Simulation summary

PBE predicts that K4P3 (Cmcm) has a density ρ of 1.909 g/cm^3, an average nearest-neighbour interatomic distance of 2.851 Å, a length of lattice vector a of 5.003 Å, a cell parameter along the b axis of 11.47 Å, a c-axis lattice parameter of 15.11 Å and an average P nearest-neighbor distance of 2.193 Å. Measurements on it find a = 5.049, b = 11.197, c = 14.788 Å (diffraction, on the paper's own axes).
r²SCAN+D3(BJ) gives Al5Ga3Te3Se3S2 (Pm) a density ρ of 4.074 g/cm^3, an average nearest-neighbour interatomic distance of 2.451 Å, a length of lattice vector a of 6.620 Å, a cell parameter along the b axis of 3.827 Å, a c-axis lattice parameter of 16.54 Å and a conventional unit cell angle β of 90.93 °.